First-principles data

| compound | space group | system | measured | theory | mean atomic volume [Å^3/atom] |
|---|---|---|---|---|---|
| Al<sub>3</sub>InN<sub>4</sub> | P-43m, cubic | - | - | PET-MAD-S 1.6 (machine-learned potential) | 11.6 |
| CaNbVO6 | Cm | - | - | HSE06 | 13.0 |
| SrLaPSe | R3m, rhombohedral | +0.8% biaxial strain in the (0001) plane | - | PBEsol | 28.6 |
| B<sub>3</sub>N<sub>2</sub>As | C222, orthorhombic | - | - | rev-vdW-DF2 | 8.3 |
| TaNb<sub>2</sub>Mo<sub>5</sub> | I4/mmm, tetragonal | - | - | PET-OMAD-S (machine-learned potential) | 16.0 |
| InGa<sub>3</sub>P<sub>3</sub>As | R3m, rhombohedral | -1% biaxial strain in the (0001) plane | - | rVV10 | 22.9 |
| CsPtO<sub>6</sub>I | P312, trigonal | - | - | LDA | 17.0 |
| double antiperovskite Na<sub>6</sub>OSI<sub>2</sub> | - | - | - | PBEsol | 24.2 |
| oxide argyrodite Li<sub>6</sub>PO<sub>5</sub>Br | - | - | - | PBEsol | 10.9 |
| A15 Nb3Pt | Pm-3n | - | volume = 17.16 Å³/atom (diffraction) | HSE06 | 17.0 |
| Mg<sub>2</sub>CuZnO<sub>4</sub> | Pmm2, orthorhombic | - | - | r²SCAN+rVV10 | 10.7 |
| In3PAs2 | I4/mmm | - | - | PBEsol | 21.9 |
| PbHg<sub>4</sub>Se<sub>5</sub> | Imm2, orthorhombic | - | - | MACE-MPA-0 (machine-learned potential) | 32.9 |
| Mg<sub>3</sub>HgZn<sub>4</sub>Se<sub>8</sub> | P3m1, trigonal | - | - | PET-MAD-S 1.6 (machine-learned potential) | 24.9 |
| In<sub>3</sub>AuSb<sub>4</sub> | I-42m, tetragonal | - | - | HSE06 | 33.6 |
| MgY<sub>2</sub>HfO<sub>6</sub> | R-3, rhombohedral | - | - | r²SCAN-L | 12.4 |
| WS<sub>3</sub> | P4/nmm, tetragonal | - | - | PBEsol | 29.3 |
| In<sub>2</sub>BiSbSe<sub>4</sub>Te<sub>2</sub> | Cm, monoclinic | - | - | HSE06+D3(BJ) | 26.9 |
| Mg<sub>3</sub>Ta<sub>2</sub>NbN<sub>6</sub> | C2/m, monoclinic | - | - | r2SCAN | 10.4 |
| In2GaAl2As5 | R3m | - | - | PET-MAD-S 1.6 (machine-learned potential) | 25.1 |
| SnPbS<sub>4</sub> | P3m1, trigonal | 2 + 2 superlattice | - | rev-vdW-DF2 | 23.6 |
| TiCuAl4 | I4/mmm | - | - | r2SCAN | 18.5 |
| Hf<sub>2</sub>SnS<sub>2</sub>Se<sub>4</sub> | P3m1, trigonal | - | - | rVV10 | 25.2 |
| TiZrB<sub>2</sub> | Amm2, orthorhombic | - | - | r²SCAN+rVV10 | 12.1 |